{"compound": "rutile SnO₂", "space_group": "P4₂/mnm", "system": "+2% uniaxial deformation along [100], cell otherwise fixed", "method": "PBE+D3", "hole conductivity effective mass (directional harmonic mean) [m0]": 1.610}
{"compound": "monoclinic Fe2 Ni2 Pt1", "space_group": "Cm", "system": "-1.5% (001) biaxial strain", "method": "PBEsol", "length of lattice vector a [angstrom]": 8.295, "lattice constant b [angstrom]": 2.565, "lattice parameter c [angstrom]": 6.287, "density [g/cm^3]": 12.08, "average nearest-neighbor distance [angstrom]": 2.473, "d_min(Ni–first shell) [angstrom]": 2.449}
{"compound": "CoPdGe2", "space_group": "Pmn21", "system": "+3% uniaxial strain along [100], other dimensions held", "method": "PET-MAD-S 1.6 (machine-learned potential)", "E(ε) − E(0) [meV per atom]": 7.310, "uniaxial stress (tension positive) [GPa]": 5.069}
{"compound": "Mo4GaSe8", "space_group": "F-43m", "system": "+1.6% biaxial strain in the (001) plane", "method": "HSE03", "net magnetic moment μ [μB/atom]": 0.08}
{"compound": "rhombohedral Lu1 O3 Y1", "space_group": "R3̄c", "method": "PBEsol", "E_form [eV atom⁻¹]": -3.48}
{"compound": "B20 CoSi", "experimental value": "highest zone-centre phonon = 423.4 cm⁻¹ (B20 cubic, single crystal, 40 K, inelastic neutron scattering)", "method": "SevenNet-0 (machine-learned potential)", "remark": "without LO-TO splitting", "highest phonon wavenumber at q = 0 (without LO–TO splitting) [cm^-1]": 420}
{"compound": "tetragonal Hf1 O10 Zr4", "space_group": "I4/mmm", "system": "-2.25% (001) biaxial strain", "method": "PBE", "theoretical E_gap [eV]": 3.11}
{"compound": "cubic Ga3 Li1", "space_group": "Pm3̄m", "system": "-0.8% (111) biaxial strain", "method": "LDA", "remark": "without LO-TO splitting", "highest phonon wavenumber at q = 0 (without LO–TO splitting) [cm^-1]": 338}
{"compound": "monoclinic Al1 B3 N4", "space_group": "C2/m", "method": "LDA", "remark": "doubtful: it includes the strain energy of another functional's geometry", "E_form [eV atom⁻¹]": -1.20}
{"compound": "PtCo3Ge2Si2", "space_group": "Pm", "system": "-2% uniaxial strain along [001]", "method": "TPSS", "density of states N(E) averaged over approximately EF ± 0.2 eV [states/eV per atom]": 0.445}
{"compound": "SnO", "space_group": "Pmn21", "system": "+3.6% shear strain between [001] and [100]", "method": "rev-vdW-DF2", "E(ε) − E(0) [meV per atom]": 1.785, "shear stress [GPa]": 0.776}
{"compound": "cubic Ag1 Bi1 Pd2", "space_group": "Fm3̄m", "method": "PBEsol", "length of lattice vector a [angstrom]": 6.560, "density [g/cm^3]": 12.46, "average nearest-neighbor distance [angstrom]": 2.841}